We ran DFT (PBEsol) on CeLaRu4 [F-43m] (at 16 GPa) and found that its volume is 16 Å3/atom.

We ran DFT (PBEsol) on AlInN2 [P3m1] and found that its CBM effective mass is 0.14 mₑ.

In experiments on unstrained Na4SiO4 (P-1), the volume is 12.71 Å³/atom (diffraction). When Na4SiO4 (tetrasodium orthosilicate) [P-1] ([010] axis strained uniaxially by -3%) is calculated with PET-OMat-S (machine-learned potential), the volume is 13 Å3/atom.

We ran MACE-MPA-0 (machine-learned potential) on FeCoB2 [I-4m2] (-1.5% biaxial strain in the (001) plane) and found that its strain energy is 4.751 meV/atom and its average in-plane stress (σ_xx + σ_yy)/2 (tensile > 0) is -6.625 GPa.

We ran DFT (PBEsol) on Ru2NbTa [Pmmm] and found that its calculated E_g is 0.0 eV.

In experiments on Mn5Si3 (P63/mcm), a = 6.912, c = 4.812 Å and the density is 6.02 g/cm³ (X-ray). We ran DFT (PBEsol) on Mn5Si3 [P63/mcm] and found that its length of lattice vector a is 6.662 angstrom, its unit-cell parameter c is 4.527 angstrom, its volumetric mass density is 6.850 g cm⁻³, its average nearest-neighbor distance is 2.281 angstrom, its shortest Si–neighbor distance in the first coordination shell is 2.286 angstrom and its longest center-to-vertex distance in the Si coordination polyhedron is 2.671 angstrom.

We ran HSE06 hybrid DFT on a sheet of Zr2TeS2Se (on the lattice of Sn2TeS2Se) (remark: doubtful: the step to a band edge, which was taken from another method's bands, may not hold here) and found that its valence band maximum below the vacuum level is 5.4 eV.

We ran Stillinger-Weber (force field) on Zn5CdS5Se [P3m1] and found that its C44 is 27.95 GPa, its polycrystalline Poisson's ratio ν (Hill average) is 0.327, its longitudinal sound speed in the polycrystalline material is 5.267 km/s, its transverse elastic wave velocity in the polycrystal is 2.671 km/s and its elastic Debye temperature θ_D is 322.5 K.

Experiment gives SbI3 (R-3) a density of 5.01 g/cm³ (trigonal, 298 K) and a = 7.466 Å (BiI3 type). We ran r2SCAN+D3(BJ) on rhombohedral antimony triiodide [R-3] and found that its volumetric mass density is 5.010 g cm⁻³, its average nearest-neighbor distance is 3.002 angstrom and its length of lattice vector a is 7.445 angstrom.

Experiment gives Si3N4 (cubic spinel, Fd-3m) at ambient pressure a band gap of 4.8 eV (powder, soft X-ray absorption and emission spectroscopy). We ran r2SCAN0 on beta-silicon nitride [P6_3/m] (under an applied pressure of 3 GPa) and found that its calculated min. direct gap is 7.200 eV.

In the lab, SiO2 (C2221) shows a = 5.034, b = 8.755, c = 8.212 Å (diffraction, on the paper's own axes) and a density of 2.26 g/cm³ (α-tridymite, natural mineral). We ran DFT (PBEsol) on orthorhombic tridymite (silicon dioxide) [C222_1] and found that its length of lattice vector a is 5.001 angstrom, its unit cell dimension b is 8.876 angstrom, its unit-cell parameter c is 8.316 angstrom, its volumetric mass density is 2.162 g cm⁻³, its average nearest-neighbor distance is 1.615 angstrom and its shortest Si–neighbor distance in the first coordination shell is 1.610 angstrom.

When WTa2 [Fmmm] is calculated with MACE-MPA-0 (machine-learned potential), the volume is 17 Å3/atom.